First-principles data

Q: What does LAK give for ordered In0.5Al0.5Sb (space group P-6m2)?
A: The calculated bandgap is 0.00 eV.

Task: estimate the DFT-LDA result for Ag2BiPO6 (space group R3) (uniaxially strained by +1.2% along [0001]).
Answer: average volume per atom 12.1 Å³/atom

Q: What does LAK give for VWO5 (space group Pmn2_1) (-1.2% (001) biaxial strain)?
A: The largest atomic spin magnetic moment is 0.931 μ_B.

Q: What does SevenNet-l3i5 (machine-learned potential) give for TiMo (space group Pm-3m)?
A: The Θ_D (elastic) is 335.1 K.

Q: What does r2SCAN meta-GGA give for Nb3Ir (space group Pm-3n) (-2.4% (001) biaxial strain) (remark: doubtful: the k-mesh, or the interpolation on it, may be too coarse)?
A: The DOS near E_F (about ±0.2 eV) is 0.592 states/eV per atom.

Q: What does MACE-MPA-0 (machine-learned potential) give for BaGaGeH (space group P3m1) (with the lattice vectors of SrGaGeH)?
A: The bulk modulus K is 78 GPa.

Q: What does WC give for La3TiAl2O9 (space group Cmmm) (+1.6% biaxial (001) strain at constant perpendicular cell length)?
A: The net magnetic moment μ is 0.06 μB per atom.

Q: What does r2SCAN meta-GGA give for KLaTi2O6 (space group I-42m) (remark: doubtful)?
A: The average electron effective mass is 1.13 m_0.

Task: estimate the r2SCAN+rVV10 result for PbTeO3 (space group P2_1/m) (uniaxially strained by -1% along [010]).
Answer: average electron effective mass 1.72 m_0

Q: What does LDA (VWN) give for MoReSe2Te2 (space group P3m1)?
A: The DOS near E_F (about ±0.2 eV) is 0.623 states/eV per atom.

Q: What does PBE+D3(BJ) give for Se (space group Pbam)?
A: The mass density is 5.952 g/cm^3, the mean distance to the closest neighbouring atom is 2.578 Å, the a-axis lattice constant is 4.003 Å, the b lattice parameter is 7.916 Å, the c lattice constant is 2.781 Å and the shortest interatomic distance involving Se is 2.578 Å.
As measured, Se (phase not stated) has a density of 4.79 g/cm³ (at STP).

Q: What does PET-OMat-S (machine-learned potential) give for dhcp Al?
A: The lowest Γ-point phonon frequency excluding acoustic modes (imaginary reported as negative) is 85.98 1/cm.

Task: estimate the DFT (PBE) result for TiBiSc2O6 (space group R32).
Answer: average volume per atom 12.8 Å³/atom

Q: What does PET-OMAD-S (machine-learned potential) give for ordered Si0.1Ge0.9 (space group Cm)?
A: The Θ_D (elastic) is 333.3 K.

Task: estimate the HSE06@PBE result for ordered Sn0.5Ge0.5Se0.25Te0.75 (space group Pm) (uniaxially strained by -1.5% along [100]).
Answer: calculated lowest direct band-gap energy E_dir 0.688 eV

Q: What does PBE+D3(BJ) give for WAsBr (space group P-6m2)?
A: The DOS near E_F (about ±0.2 eV) is 0.748 states/eV per atom.

Task: estimate the DFT (PBEsol) result for MnTe (space group P63/mmc) (+2.25% shear strain between [0001] and [1-100]).
Answer: ⟨v_F⟩ 3.309 10⁵ m/s, largest atomic spin magnetic moment 3.743 μ_B, strain energy 1.062 meV per atom and σ_shear 0.721 GPa
In experiments on unstrained MnTe (hexagonal NiAs type, P63/mmc), the ordered moment is 4.8 μB (for Mn, neutron diffraction).

Task: estimate the r2SCAN meta-GGA result for Li3Ge2 (space group P4/mbm) (remark: doubtful).
Answer: DOS near E_F (about ±0.2 eV) 0.273 states/eV per atom

Task: estimate the rev-vdW-DF2 result for ReTe2 (space group R3m) (at 1.5 GPa).
Answer: calculated bandgap 0.00 eV

Task: estimate the DFT (PBE) result for Ta3Mo2C5 (space group Immm) (+2% biaxial strain in the (100) plane).
Answer: a-axis lattice constant 3.086 Å, b lattice parameter 4.526 Å, c lattice constant 16.05 Å, mass density 11.78 g/cm^3, mean distance to the closest neighbouring atom 2.220 Å and shortest bond length from Ta to its first coordination sphere 2.214 Å

Task: estimate the HSE06 hybrid DFT result for a two-dimensional (2D) nanosheet of Mo3S5Te.
Answer: calculated lowest direct band-gap energy E_dir 2.193 eV

Q: What does DFT (PBE) give for rutile (TiO2) (-1.5% (001) biaxial strain)?
A: The strain energy is 5.550 meV per atom and the mean biaxial stress (tension positive) is -5.331 GPa.

Q: What does DFT (PBEsol) give for Sr2AlNbO6 (space group P4/mmm)?
A: The modulus of rigidity (Hill average) is 114.0 GPa, the E_Hill is 281.4 GPa, the VRH Poisson's ratio is 0.235, the polycrystalline P-wave velocity is 7.773 km/s and the transverse acoustic velocity v_T in polycrystalline form is 4.577 km/s.

Q: What does DFT (PBE) give for a sheet of As4Se3S3 (+2% uniaxial strain along a shortest lattice vector)?
A: The b lattice parameter is 11.67 Å, the mean distance to the closest neighbouring atom is 2.332 Å, the vertical height h between the lowest and highest atoms is 2.741 Å, the shortest bond length from As to its first coordination sphere is 2.279 Å, the longest As bond length in the first coordination shell is 2.451 Å and the in-plane transverse strain is -0.434 %.

Task: estimate the DFT-LDA result for ordered Cd0.5Zn0.5Se (space group P3m1).
Answer: direction-averaged hole mass m_h (harmonic mean) 0.192 m_0

Q: What does MACE-MPA-0 (machine-learned potential) give for Ni3Cu3Sn2 (space group R-3m) (remark: without LO-TO splitting)?
A: The highest phonon wavenumber at q = 0 (without LO–TO splitting) is 201 1/cm.

Q: What does DFT (PBEsol) give for ordered ZnSe0.5Te0.5 (space group P3m1) (-1.5% biaxial (11-20) strain at constant perpendicular cell length)?
A: The strain energy is 5.625 meV per atom and the mean biaxial stress (tension positive) is -2.154 GPa.

Task: estimate the DFT (PBE) result for CoPd2Au2Cu (space group Pm) (+2% biaxial (001) strain at constant perpendicular cell length) (remark: doubtful).
Answer: DOS near E_F (about ±0.2 eV) 0.872 states/eV per atom

Task: estimate the PET-OMat-S (machine-learned potential) result for WV3O8 (space group Pmmm) (strained +6.75% in shear between [010] and [001]) (remark: doubtful: it relaxed to a cell whose proportions differ from the given one's by over 8%).
Answer: strain energy 7.795 meV per atom and σ_shear 3.362 GPa

Q: What does PBE0@PBE give for NaNO2 (space group Imm2) (-3.6% biaxial strain in the (100) plane)?
A: The calculated lowest direct band-gap energy E_dir is 5.497 eV.
Experimentally, unstrained NaNO2 (Imm2) has an optical gap of 3.14 eV (293.15 K, optical absorption edge).

Q: What does revPBE give for Pb2HfNbO6 (space group P4/mmm) (at 9 GPa)?
A: The density of states at the Fermi energy is 0.402 states/eV per atom.

Task: estimate the SevenNet-l3i5 (machine-learned potential) result for AgCrO2 (space group C2/m) (+1.5% (010) biaxial strain).
Answer: average volume per atom 12.8 Å³/atom
Measurements on unstrained AgCrO2 (R-3m) find a volume of 11.90 Å³/atom (diffraction).